Computed values

Bi2Se2Te (space group R3m), sheet, 1 layer; GW (G₀W₀@PBEsol); calculated direct gap Eg,dir: 1.762 eV; vs experiment: bulk Bi2Se2Te (alloy, R-3m): band gap 0.25 eV (ARPES at 10-80 K)
MgPbS2 (100) (space group C2/m, monoclinic), 22.5 Å film; HSE06; calculated direct gap Eg,dir: 2.254 eV
BaZnTiSe4, (100) slab, about 12 Å thick (on the ordered crystal's own axes), with Te for the outermost Se; HSE06; calculated direct gap Eg,dir: 2.357 eV
SiTe (space group Cmc21, orthorhombic); r²SCAN+D4; calculated direct gap Eg,dir: 0.727 eV
CdZn2Te3 (100) (space group Cmc21, orthorhombic), 19.7 Å film; HSEsol; calculated direct gap Eg,dir: 2.189 eV
Rb5Cl4I (space group C2/m), (010) surface, 9.4 Å film; HSE12; calculated direct gap Eg,dir: 4.918 eV
PdAsO4 (space group I41md), (110) surface, 9.2 Å film; r²SCAN+D3(BJ)-ATM (remark: doubtful: the gap is so narrow that the bands may be crossed or inverted); calculated direct gap Eg,dir: 0.059 eV
Ba4SiGe (space group R-3m, rhombohedral); GW (G₀W₀@r²SCAN); calculated direct gap Eg,dir: 0.257 eV
AgInTiS3, (010) slab, about 8 Å thick (on the ordered crystal's own axes), with Li for the outermost In; HISS; calculated direct gap Eg,dir: 1.152 eV
NaICl2 (space group P63/mmc), (11-20) surface, 10.9 Å film; HSE06; calculated direct gap Eg,dir: 2.765 eV
SrAsH (space group P21/m), (110) surface, 12.6 Å film; HSE06; calculated direct gap Eg,dir: 1.498 eV
Ga2SeS (space group Pmn21, orthorhombic); GW (G₀W₀@r²SCAN); calculated direct gap Eg,dir: 2.560 eV
pyroxene CaZnGe2O6 (001), 7.9 Å film; HISS; calculated direct gap Eg,dir: 5.492 eV
Ag2CdSiS3Te (space group Cm), (010) surface, 11.8 Å film; HSE06; calculated direct gap Eg,dir: 2.324 eV
Mg2CdZn2Se5 (space group R3m), (11-20) surface, 6.2 Å film; HISS; calculated direct gap Eg,dir: 3.345 eV
Hf3N4 (space group R-3m), (11-20) surface, 8.5 Å film; HSE12; calculated direct gap Eg,dir: 2.003 eV; vs experiment: bulk Hf3N4 (I-43d): band gap 2.05 eV (soft X-ray absorption and emission spectroscopy)
NaAgF2 (space group C2/m, monoclinic); HSEsol; calculated direct gap Eg,dir: 4.987 eV
cristobalite-type GeO2 (101) (space group P41212, tetragonal), 8.2 Å film; HISS; calculated direct gap Eg,dir: 6.328 eV; vs experiment: bulk GeO2 (rutile, P42/mnm): band gap 4.68 eV
Ga2AlP3 (100) (space group C2, monoclinic), 11.6 Å film; LDA; calculated direct gap Eg,dir: 1.153 eV
Fr2RbSb (space group P63/mmc), (0001) surface, 6.0 Å film; HISS; calculated direct gap Eg,dir: 0.857 eV
RuIr2Cu2Al4 (100) (space group I-4m2, tetragonal), 4.0 Å film; HSE06 (remark: doubtful); calculated direct gap Eg,dir: 0.297 eV
Rb2MgCdF6 (110) (space group Fm-3m, cubic), 6.0 Å film; r2SCAN; calculated direct gap Eg,dir: 3.613 eV
KNaPdS2 (010) (space group Cmc21, orthorhombic), 16.5 Å film; HSE06; calculated direct gap Eg,dir: 1.769 eV
BaTeS3 (001) (space group Pnma, orthorhombic), 5.5 Å film; r2SCAN; calculated direct gap Eg,dir: 2.563 eV
Al2Si2O7, (010) slab, about 12 Å thick (on the ordered crystal's own axes), with Ga for the outermost Al; PBEsol; calculated direct gap Eg,dir: 4.136 eV
Ba2OHI (100) (space group C2/m, monoclinic), 12.2 Å film; HSE06; calculated direct gap Eg,dir: 4.098 eV
Ga4N3P (11-20) (space group R3m, rhombohedral), 5.0 Å film; PBEsol; calculated direct gap Eg,dir: 1.039 eV
Mg3S2Se (space group Immm), (100) surface, 3.7 Å film; r²SCAN+SOC; calculated direct gap Eg,dir: 2.631 eV
AuBiO2 (space group P21/m), (010) surface, 10.9 Å film; HSE06; calculated direct gap Eg,dir: 2.746 eV
HfZr3S8 (space group R-3m), sheet, 1 layer; r²SCAN+D3(BJ); calculated direct gap Eg,dir: 1.515 eV
Rb2CuVS4 (space group Fddd); HSE12s; calculated direct gap Eg,dir: 2.697 eV
W2MoSiC4 (space group P3m1), (11-20) surface, 4.7 Å film; HISS+SOC; calculated direct gap Eg,dir: 0.523 eV